First-principles data

Task: estimate the r2SCAN result for orthorhombic In₂LaPt intermetallic (Cmcm, orthorhombic).
Answer: DOS within ~0.2 eV of EF 0.616 states/eV per atom

Task: estimate the r2SCAN result for CaNiSn (P4/nmm) (-2% uniaxial strain along [001]).
Answer: length of lattice vector a 4.471 Å, c lattice constant 6.668 Å, ρ_calc 5.419 g/cc, mean NN distance 2.736 Å, minimum first-shell coordination distance d_min of Ca 3.051 Å and maximum first-shell bond length around calcium 3.362 Å

Task: estimate the PET-MAD-S 1.6 (machine-learned potential) result for tetragonal CsLi₂ICl₂ (I-42m, tetragonal).
Answer: bulk modulus B0 19 GPa

Task: estimate the LDA result for tetragonal Ta₅Co intermetallic (P4/mmm, tetragonal).
Answer: theoretical energy band gap 0.00 eV

Q: What does HSE06 give for Ti5WMn4 (P4/mmm)?
A: The min. optical phonon freq. at Γ (imag. as negative) is -89.26 cm^-1.

Q: What does GFN1-xTB (tight binding) give for Pb4SnSe2Te3 (I4mm)?
A: The V/N is 27.5 Å3/atom.

Q: What does r2SCAN give for MgSc4Ag2Zn (R-3m)?
A: The DOS within ~0.2 eV of EF is 0.817 states/eV per atom, the polycrystalline shear modulus in the Voigt-Reuss-Hill approximation is 33.67 GPa, the Young's modulus (Voigt–Reuss–Hill average) is 87.96 GPa, the second-order elastic constant C11 is 132.2 GPa, the second-order elastic constant C12 is 55.96 GPa and the second-order elastic constant C13 is 39.51 GPa.

Task: estimate the r2SCAN result for tetragonal ScFe₂AlO₆ (scandium iron aluminum oxide) (P4/mmm, tetragonal).
Answer: magnetization M 0.62 μB/atom

Task: estimate the r2SCAN result for hexagonal RbCoO₂ (rubidium cobalt oxide) (P6₃/mmc, hexagonal).
Answer: V/N 12.0 Å3/atom

Q: What does SOGGA give for hexagonal CsGdO₂ (cesium gadolinium oxide) (P6₃/mmc, hexagonal)?
A: The highest spin moment of any atom is 6.773 μB.

Task: estimate the evGW0@r2SCAN result for monoclinic In₂Ga₂SnO₈ (indium gallium tin oxide) (C2/m, monoclinic).
Answer: theoretical lowest direct band-gap energy E_dir 3.287 eV

Task: estimate the WC result for tetragonal CZTS (P-42c, tetragonal) (remark: doubtful: it includes the strain energy of another functional's geometry).
Answer: ΔHf -0.47 eV atom⁻¹
When Cu2ZnSnS4 (I-4) is measured, the formation enthalpy is -467.6 kJ/mol.